Simulation summary

Hf2GeSn (P3m1) was studied in PBEsol, where its calculated band gap equals 0.00 eV.
An isolated sheet of ReMoNb2SeS7 (-1.5% in-plane biaxial strain) was studied in revPBE, where its density of states within about 0.2 eV of the Fermi level equals 0.390 states/eV per atom.
AlLuLa2O6 (P-6m2) was studied in AM05, where its mean electron mass equals 0.43 m_e.
ReMoB2 (I41md) was studied in MACE-MPA-0 (machine-learned potential), where its volume equals 10.2 Å³/atom.
rock-salt ZnTe (Fm-3m) was studied in PBEsol (remark: without LO-TO splitting), where its top optical phonon equals 88 cm-1. Experimentally, ZnTe (zinc blende, F-43m) has a highest zone-centre phonon of 177 cm⁻¹ (single crystal, 300 K, off-resonance Raman).
Within SevenNet-0 (machine-learned potential), In2Ga2P3As (R3m) is found to have a volume of 24.3 Å³/atom.
WVN2 (Imm2) (-3% [100] uniaxial strain) was studied in r2SCAN, where its volume equals 9.3 Å³/atom.
Within PBE, gallium(III) antimonide-I is found to have a lattice constant a of 6.211 Å, a density of 5.309 g/cm³ and a mean distance to the nearest neighbour of 2.689 Å. As measured, GaSb (F-43m) has a = 6.095 Å (zincblende) and a density of 5.6 g/cm³.